Computed values

DFT (PBEsol) predicts that tetragonal Ca2MgAg4In3 (space group P-4m2) (remark: without LO-TO splitting) has a top optical phonon of 232 cm-1.
MACE-MPA-0 (machine-learned potential) gives Al5P2As3 (space group Imm2) (remark: without LO-TO splitting) a top optical phonon of 413 cm-1.
PET-OMat-S (machine-learned potential) gives Y2N3 (space group P-3m1) (remark: doubtful: it relaxed to a cell whose proportions differ from the given one's by over 8%; without LO-TO splitting) a top optical phonon of 421 cm-1.
PET-OMat-S (machine-learned potential) predicts that orthorhombic Ca2CoO3 (space group Immm) (remark: without LO-TO splitting) has a top optical phonon of 708 cm-1.
DFT (PBEsol) gives Ba2UZnO6 (space group Fm-3m) (+1.5% biaxial strain in the (001) plane) (remark: without LO-TO splitting) a top optical phonon of 731 cm-1. In experiments on unstrained Ba2UZnO6 (Fm-3m), the highest zone-centre phonon is 762 cm⁻¹ (powder, Raman).
PET-OMat-S (machine-learned potential) gives rhombohedral RbVS2 (space group R-3m) (remark: without LO-TO splitting) a top optical phonon of 288 cm-1.
DFT (PBEsol) predicts that tetragonal LaAu4In3 (space group P4/mmm) (remark: without LO-TO splitting) has a top optical phonon of 187 cm-1.
MACE-MPA-0 (machine-learned potential) gives Ru3Ag2Co2 (space group C2/m) (remark: without LO-TO splitting) a top optical phonon of 210 cm-1.
SOGGA11 gives Np (space group P4/nmm) (remark: without LO-TO splitting) a top optical phonon of 191 cm-1.
MACE-MPA-0+D3(BJ) (machine-learned potential) gives C4H6N4O4 (space group R-3) (at 6 GPa) (remark: without LO-TO splitting) a top optical phonon of 3422 cm-1.
DFT (PBEsol) predicts that ZnPd2In (space group P63/mmc) (remark: without LO-TO splitting) has a top optical phonon of 204 cm-1.
DFT (PBEsol) predicts that Sc3TaSn2 (space group P-3m1) (remark: without LO-TO splitting) has a top optical phonon of 256 cm-1.